Calculated properties

compound	space group	system	method	remark	calculated band gap [eV]	measured
tetragonal O5SnW	I4mm, No. 107	at a pressure of 1.5 GPa	RPBE	-	2.0	-
monoclinic Ni4Pd3Pt4Si5	Pm, No. 6	+0.75% shear, axes [010] and [001]	PBEsol	-	0.0	-
Sr2ZnWO6	Fm-3m	at 4 GPa	PBEsol	-	2.7	-
rhombohedral Ba2LaO6Sb	R-3, No. 148	(0001)-plane biaxial strain: -2%	PBE0@PBE	-	6.5	-
BiSbTe3	-	isolated sheet	HSE06@PBE	-	1.2	-
rhombohedral NaS2Yb	R-3m, No. 166	-	HSE06	4f levels left out	3.3	optical gap 2.7 eV (roughly, at an unstated temperature, by optical absorption)
Ga5PAs4	R3m	-0.5% biaxial strain in the (0001) plane	PBE	-	0.4	GaP0.2As0.8 (alloy, F-43m): band gap 1.67 eV (polycrystal, 1e+17 carriers per cm³, 300 K, direct, electroreflectance)
tetragonal HfSb2SrTe2	P4mm, No. 99	(100)-plane biaxial strain: -1.5%	r²SCAN0	-	0.0	-